Calculated properties

DFT (LDA) predicts that Cs2LiRhF6 (Fm-3m) (on the lattice of Rb2LiRhF6) has a computed minimum vertical band gap of 1.885 eV.
TPSS predicts that PbSnTe2 (P4/mmm) (-1.5% biaxial strain in the (001) plane) (remark: doubtful: the gap is so narrow that the bands may be crossed or inverted) has a computed minimum vertical band gap of 0.061 eV.
HSE03 gives C10H8I2N2Pt (C2/c) (at 2 GPa) a computed minimum vertical band gap of 2.175 eV.
DFT-HSE06 gives Ba2SrIn2As4 (C2/m) (+2.4% biaxial strain in the (001) plane, other dimensions held) a computed minimum vertical band gap of 0.720 eV, an E_strain of 9.835 meV per atom and an average in-plane stress (σxx + σyy)/2 (tensile > 0) of 2.111 GPa.
evGW@r2SCAN predicts that Mg2Zn4Se5Te (Cm) has a computed minimum vertical band gap of 2.786 eV.
LAK gives Na2Ga2SeTe3 (Fmm2) a computed minimum vertical band gap of 1.113 eV.
DFT-PBEsol gives a sheet of USbAsO6 (+2% biaxial strain in its plane) a computed minimum vertical band gap of 2.117 eV.
B3LYP predicts that InAl5As3P3 (P3m1) has a computed minimum vertical band gap of 2.455 eV.
When N2 (Pa-3) is measured, the optical gap is 8.5 eV (film, 6 K, VUV absorption). DFT (LDA) predicts that N (C2221) (at 0.5 GPa) has a computed minimum vertical band gap of 6.913 eV.
DFT (LDA) gives BeCdZnSe3 (Imm2) (-1.2% uniaxial strain along [010]) a computed minimum vertical band gap of 1.350 eV.
evGW0@r2SCAN gives Ag2ZnGeSe4 (Pmn21) a computed minimum vertical band gap of 1.011 eV.
DFT-HSE06 gives NaCdI3 (R-3) a computed minimum vertical band gap of 3.566 eV.